DFT results

Within GGA-PBE, BrKO<sub>3</sub> (R3m) (+2.4% uniaxial strain along [1-100]) is found to have a V/N of 18.7 A^3/atom. Experimentally, unstrained BrKO3 (R3m) has a volume of 16.95 Å³/atom (diffraction).

Ruddlesden-Popper Sr2ZrO4 (I4/mmm) (+0.5% uniaxial strain along [110]) was studied in GGA-PBEsol, where its V/N equals 15.2 A^3/atom.

AgRb<sub>5</sub>Te<sub>3</sub> (P-62m) was studied in r²SCAN, where its V/N equals 49.2 A^3/atom.

ordered RbCl<sub>0.8</sub>I<sub>0.2</sub> (P4/mmm) (at 0.5 GPa) was studied in MACE-MPA-0 (machine-learned potential), where its V/N equals 37.7 A^3/atom.

NbO<sub>5</sub>Ta (P2/m) was studied in GGA-PBEsol, where its V/N equals 17.3 A^3/atom.

CdMgO<sub>3</sub>Zn (P3m1) (+1% biaxial strain in the (11-20) plane) was studied in GGA-PBEsol, where its V/N equals 10.8 A^3/atom.

Within DFT-LDA, W2Ti2SSe7 (Pm) is found to have a V/N of 19.6 A^3/atom.

Within PET-MAD-S 1.6 (machine-learned potential), PdPtSi (Amm2) (-0.8% biaxial strain in the (001) plane) is found to have a V/N of 14.3 A^3/atom.

AlO<sub>6</sub>Pb<sub>2</sub>Ta (P4/mmm) was studied in MACE-MPA-0+D3(BJ) (machine-learned potential), where its V/N equals 12.5 A^3/atom.

chalcopyrite AgGaS<sub>2</sub> (started as Cc) was studied in GGA-PBEsol, where its V/N equals 20.9 A^3/atom. When AgGaS2 (I-42d) is measured, the volume is 21.15 Å³/atom (diffraction).

Within GGA-PBEsol, C<sub>2</sub>N<sub>3</sub>Ti<sub>5</sub> (I4/mmm) (+1% biaxial strain in the (110) plane) is found to have a V/N of 9.7 A^3/atom.

CuAu-ordered In<sub>0.5</sub>Ga<sub>0.5</sub>P was studied in GGA-PBE, where its V/N equals 23.5 A^3/atom.